{"compound": "rhombohedral AgCrF6", "space_group": "R-3", "method": "r2SCAN+U", "volume [Å³ per atom]": 12}
{"compound": "monoclinic NaV2O4", "space_group": "P21/m", "method": "r2SCAN meta-GGA", "density [g/cm³]": 3.79, "energy above competing phases [meV/atom]": 44, "cohesive energy [eV/atom]": 5.63}
{"compound": "rhombohedral CrI3 (chromium triiodide)", "space_group": "R-3", "method": "HSE06 hybrid DFT", "calculated least direct gap [eV]": 1.98, "experiment": "CrI3 (R-3): optical gap 1.51 eV (film, 2 layers, 10 K, transmission absorption spectroscopy)"}
{"compound": "orthorhombic CdB2O4 (cadmium metaborate)", "space_group": "Ama2", "system": "start: r²SCAN", "method": "GW (G0W0 from r2SCAN)", "calculated band gap [eV]": 6.2}
{"compound": "α-AgGaO2", "space_group": "R-3m", "method": "HSE06 hybrid DFT", "calculated least direct gap [eV]": 3.42, "experiment": "AgGaO2 (β, cristobalite structure, Pna21): band gap 2.18 eV"}
{"compound": "La2LuFeO6", "space_group": "Cmc21", "method": "r2SCAN meta-GGA", "remark": "the magnetic order is undecided", "largest atomic moment [μB]": 3.59, "magnetisation [T]": 0.40, "lead of parallel spins over the best other order [meV per magnetic atom]": 0.0}
{"compound": "orthorhombic NiPdGe2", "space_group": "Pmc21", "method": "r2SCAN meta-GGA", "shear modulus [GPa]": 60.4, "Young's modulus [GPa]": 159}
{"compound": "hexagonal KScTe2", "space_group": "P63/mmc", "method": "HSE06 hybrid DFT", "calculated band gap [eV]": 1.6}
{"compound": "tetragonal Ca2Mn5In3", "space_group": "I4/mmm", "method": "r2SCAN meta-GGA", "remark": "the magnetic order is undecided", "net moment [μB per atom]": 1.2}
{"compound": "BaSr(BH4)3Cl", "space_group": "Cmcm", "method": "r2SCAN meta-GGA", "volume [Å³ per atom]": 13}
{"compound": "tetragonal MgZn2P2", "space_group": "I-42d", "method": "HSE06 hybrid DFT", "calculated least direct gap [eV]": 1.94}
{"compound": "monoclinic Li2CuCl4 (lithium tetrachlorocuprate)", "space_group": "C2/m", "method": "r2SCAN+rVV10", "energy of formation [eV per atom]": -1.5}
{"compound": "orthorhombic Sr5Co2Fe2O11", "space_group": "Aea2", "method": "r2SCAN+U", "calculated least direct gap [eV]": 1.53}
{"compound": "tetragonal SiCO4", "space_group": "I-4", "method": "r2SCAN meta-GGA", "energy of formation [eV per atom]": -2.0}
{"compound": "trigonal Mg(OH)2 (magnesium hydroxide)", "space_group": "P31m", "method": "r2SCAN+D3", "density [g/cm³]": 2.56, "energy above competing phases [meV/atom]": 69, "experiment": "Mg(OH)2 (P-3m1): density 2.4 g/cm³ (293 K)"}
{"compound": "monoclinic Lu2ThS4", "space_group": "P2/m", "method": "HSE06 hybrid DFT", "calculated band gap [eV]": 0.0}
{"compound": "tetragonal YCo4B4", "space_group": "P42/nmc", "method": "DFT (PBE)", "energy of formation [eV per atom]": -0.5}
{"compound": "orthorhombic LaZn3", "space_group": "Cmcm", "method": "DFT (PBE)", "volume [Å³ per atom]": 21}
{"compound": "tetragonal Mn5FeSi2", "space_group": "P4/mmm", "method": "r2SCAN meta-GGA", "calculated band gap [eV]": 0.0}
{"compound": "tetragonal LiMnP", "space_group": "P4/nmm", "method": "r2SCAN+rVV10", "density [g/cm³]": 3.22, "cohesive energy [eV/atom]": 3.62, "experiment": "LiMnP (LiMnP type, P4/nmm): density 3.05 g/cm³ (measured density)"}
{"compound": "paraelectric KDA", "method": "HSE06 hybrid DFT", "volume [Å³ per atom]": 13}
{"compound": "orthorhombic Ag2TiO3 (silver titanate)", "space_group": "Imm2", "method": "r2SCAN+rVV10", "density [g/cm³]": 7.06, "energy above competing phases [meV/atom]": 103, "cohesive energy [eV/atom]": 4.97, "states at Fermi level [per eV per atom]": 0.06}
{"compound": "trigonal Sr2PaN2", "space_group": "P-3m1", "method": "isotropic Eliashberg theory in PBEsol", "superconducting temperature by isotropic Eliashberg theory [K]": 0.3}
{"compound": "K2Ba2Te2O9", "space_group": "P-3m1", "method": "HSE06 hybrid DFT", "energy of formation [eV per atom]": -1.7}